tetragonal Sr₂ScSbO₆ (I4/m, no. 87) by r2SCAN meta-GGA -> a-axis length 5.662 angstrom, unit cell dimension c 8.126 angstrom, calculated density 5.583 g/cm^3, average nearest-neighbor distance 2.118 angstrom [observed: Sr2ScSbO6 (tetragonal): density = 5.49 g/cm³]
trigonal Li₂ZrF₆ (P3̄1m, no. 162) by r2SCAN meta-GGA -> a-axis length 4.951 angstrom, unit cell dimension c 4.641 angstrom, calculated density 3.692 g/cm^3, average nearest-neighbor distance 2.007 angstrom [observed: a = 4.973, c = 4.658 Å (diffraction)]
pyrophyllite dehydroxylate (Al₂Si₄O₁₁), -1.5% uniaxial deformation along [010] by r2SCAN+D3(BJ) -> a-axis length 5.183 angstrom, lattice parameter b 5.109 angstrom, unit cell dimension c 9.411 angstrom, calculated density 2.635 g/cm^3, average nearest-neighbor distance 1.626 angstrom, min. Si–1NN distance 1.606 angstrom [observed: Al2Si4O11 (P-1): a = 5.191 Å (powder X-ray diffraction, on the paper's own axes)]
SrCdAsI (R-3m), -2% biaxial strain in the (0001) plane by r2SCAN+D3(BJ) -> a-axis length 4.418 angstrom, unit cell dimension c 44.60 angstrom, calculated density 5.311 g/cm^3, average nearest-neighbor distance 2.946 angstrom, min. Cd–1NN distance 2.700 angstrom, longest Cd–X distance (X = first-shell neighbor) 2.828 angstrom
tetragonal CdSb₂ (I4₁22, no. 98) by r2SCAN meta-GGA -> a-axis length 8.716 angstrom, unit cell dimension c 5.074 angstrom, calculated density 6.133 g/cm^3, average nearest-neighbor distance 2.862 angstrom, min. Cd–1NN distance 2.919 angstrom, longest Cd–X distance (X = first-shell neighbor) 2.919 angstrom
hexagonal ScMnGe (P6̄2m, no. 189) by r2SCAN meta-GGA -> a-axis length 6.844 angstrom, unit cell dimension c 3.881 angstrom, calculated density 5.460 g/cm^3, average nearest-neighbor distance 2.665 angstrom, avg. distance from Sc to its 15 NNs 3.137 angstrom [observed: a = 6.677 Å]
ScZr2N3 (C2/m) by r2SCAN meta-GGA -> a-axis length 5.580 angstrom, lattice parameter b 3.225 angstrom, unit cell dimension c 7.888 angstrom, calculated density 6.304 g/cm^3, average nearest-neighbor distance 2.275 angstrom, avg. distance from Sc to its 6 NNs 2.270 angstrom
tetragonal In₄BiSb₃ (I4mm, no. 107), at 1.5 gigapascals by r2SCAN meta-GGA -> a-axis length 6.793 angstrom, unit cell dimension c 10.03 angstrom, calculated density 7.418 g/cm^3, average nearest-neighbor distance 2.985 angstrom, min. Sb–1NN distance 2.975 angstrom, longest Sb–X distance (X = first-shell neighbor) 2.982 angstrom
cubic TaRhCo₄ (F4̄3m, no. 216) by DFT (PBEsol) -> a-axis length 6.586 angstrom, calculated density 12.08 g/cm^3, average nearest-neighbor distance 2.455 angstrom
RbLiSnCl6 (P312), +0.8% biaxial strain in the (0001) plane by HSE06 hybrid DFT -> a-axis length 6.640 angstrom, unit cell dimension c 7.297 angstrom, calculated density 2.526 g/cm^3, average nearest-neighbor distance 2.565 angstrom, min. Sn–1NN distance 2.449 angstrom, longest Sn–X distance (X = first-shell neighbor) 2.449 angstrom
trigonal RbLiZnF₆ (P312, no. 149) by r2SCAN meta-GGA -> a-axis length 5.127 angstrom, unit cell dimension c 6.094 angstrom, calculated density 3.253 g/cm^3, average nearest-neighbor distance 1.995 angstrom, min. Zn–1NN distance 1.885 angstrom, longest Zn–X distance (X = first-shell neighbor) 1.885 angstrom
C16 Zr2Ni (I4/mcm), +1.5% uniaxial strain along [110] by r2SCAN meta-GGA -> a-axis length 6.480 angstrom, unit cell dimension c 5.234 angstrom, calculated density 7.291 g/cm^3, average nearest-neighbor distance 2.708 angstrom, min. Zr–1NN distance 2.733 angstrom, longest Zr–X distance (X = first-shell neighbor) 3.468 angstrom [observed: unstrained Zr2Ni (CuAl2 (C16) type, I4/mcm): a = 6.483, c = 5.267 Å (298 K); unstrained Zr2Ni (I4/mcm): density = 7.234 g/cm³ (single crystal, 293 K)]
Ga3NP2 (Imm2) by DFT (PBEsol) -> a-axis length 3.625 angstrom, lattice parameter b 10.93 angstrom, unit cell dimension c 5.084 angstrom, calculated density 4.700 g/cm^3, average nearest-neighbor distance 2.097 angstrom, min. Ga–1NN distance 1.959 angstrom
orthorhombic ordered Ta₁.₅Nb₂.₅Au (Amm2, no. 38), at 4 gigapascals by r2SCAN meta-GGA -> a-axis length 3.443 angstrom, lattice parameter b 4.399 angstrom, unit cell dimension c 23.03 angstrom, calculated density 13.34 g/cm^3, average nearest-neighbor distance 2.793 angstrom, min. Nb–1NN distance 2.793 angstrom
trigonal ordered Hg₀.₅Zn₀.₅S₀.₅Se₀.₅ (P3m1, no. 156), +3% equibiaxial strain in (0001) by r2SCAN meta-GGA -> a-axis length 4.164 angstrom, unit cell dimension c 6.694 angstrom, calculated density 6.227 g/cm^3, average nearest-neighbor distance 2.480 angstrom, min. Hg–1NN distance 2.541 angstrom, longest Hg–X distance (X = first-shell neighbor) 2.642 angstrom
tetragonal Ru₄Zn₂GaGe (P4/mmm, no. 123) by r2SCAN meta-GGA -> a-axis length 4.229 angstrom, unit cell dimension c 5.986 angstrom, calculated density 10.51 g/cm^3, average nearest-neighbor distance 2.583 angstrom